First-principles data

According to DFT (PBE), CsKSn2O3 in R-3m has a formation energy of -1.41 eV/atom.
At the r2SCAN meta-GGA level, SmCd2Ga2 in Imma, no. 74 (remark: 4f moments left out) shows a net magnetic moment of 0.00 μB/atom.
At the r2SCAN meta-GGA level, LaBi2O4Br in P4/mmm, no. 123 shows a formation energy of -2.13 eV/atom.
According to r2SCAN meta-GGA, lithium zinc silicate in I-42m, no. 121 has a volume of 10.0 Å³/atom.
At the PBE+U linear response level, A-site-ordered perovskite CaCu3Mn4O12 (transition: Curie) shows a Curie-Weiss temperature by linear response of -105 K, a magnon bandwidth by linear response of 158 meV and a spin-wave stiffness by linear response of 136 meV Å².
According to HSE06 hybrid DFT, CsRbAt2 in I4_1/amd, no. 141 has a theoretical least direct gap of 3.95 eV.
According to r²SCAN+rVV10, GdMgNi3Pt in R3m has a volume of 14.9 Å³/atom.
In the lab, P3N5 (Imm2) shows a volume of 9.25 Å³/atom (diffraction). At the DFT (PBE) level, delta-P3N5 in C2/c shows a volume of 7.9 Å³/atom.
At the DFT (PBE) level, LuPaIr2 in Amm2, no. 38 shows a formation energy of -0.90 eV/atom.
In experiments on MnO2 (rutile, P42/mnm), the ordered moment is 2.34 μB (for Mn, neutron scattering). According to r²SCAN+U, manganese dioxide in Pnma, no. 62 has a largest atomic moment of 2.60 μB, a magnetisation of 0.00 T and a lead of parallel spins over the best other order of -29 meV per magnetic atom.
At the r²SCAN+rVV10 level, BaCaSbF in P2_1/c, no. 14 (spin-unpolarized) shows a density of 4.49 g/cm³ and a cohesive energy of 4.45 eV/atom.
At the r²SCAN+rVV10 level, CsMnCu3As2 in P-3m1, no. 164 shows a formation energy of -0.27 eV/atom.
Experimentally, Cu2SnS3 (Cc) has a volume of 20.11 Å³/atom (diffraction). At the r2SCAN meta-GGA level, monoclinic dicopper tin trisulfide shows a volume of 20.0 Å³/atom.
At the r²SCAN+rVV10 level, LuGeSe3 in R-3, no. 148 shows a net magnetic moment of 0.00 μB/atom.
According to r²SCAN+rVV10, Zr3O5(SO4) in P-3 has a theoretical least direct gap of 4.63 eV.
When Li2SiO3 (Cmc21) is measured, the density is 2.52 g/cm³ (298 K). According to HSE06 hybrid DFT, lithium metasilicate in C2/m, no. 12 has a theoretical least direct gap of 9.26 eV, a density of 3.34 g/cm³ and an energy above competing phases of 79 meV/atom.
According to r²SCAN+rVV10, Pt2SeI2 in I-4m2 has a volume of 27.9 Å³/atom.
At the r²SCANh level, TlLuO2 in P6_3/mmc, no. 194 shows a formation energy of -2.56 eV/atom.
According to r2SCAN meta-GGA, Rb2Ag2Ni(CN)4 in C2/m, no. 12 has a volume of 19.0 Å³/atom.
According to r2SCAN meta-GGA, Lu2MoO4(SeO3)2 in P-1, no. 2 has an electronic permittivity by r2SCAN of 4.00.
According to r2SCAN meta-GGA, RbAg2BS3 in Pmmn, no. 59 has a net magnetic moment of 0.00 μB/atom.
At the r2SCAN meta-GGA level, RbCr2F6 in Fm-3m, no. 225 shows a formation energy of -2.98 eV/atom.
According to r²SCAN+U, Cu2FeVO4 in C2/m, no. 12 has a largest atomic moment of 3.98 μB, a magnetisation of 0.00 T and a lead of parallel spins over the best other order of -13 meV per magnetic atom.
Experiment gives Sr2NiWO6 (tetragonal double perovskite, I4/m) a density of 6.97 g/cm³ (powder, nanostructure, 292 K, X-ray density, nanocrystalline, 49 nm crystallites, XRD Rietveld refinement). At the r²SCAN+U level, cubic Sr2NiWO6 in Fm-3m shows a density of 6.92 g/cm³ and an energy above competing phases of 5 meV/atom.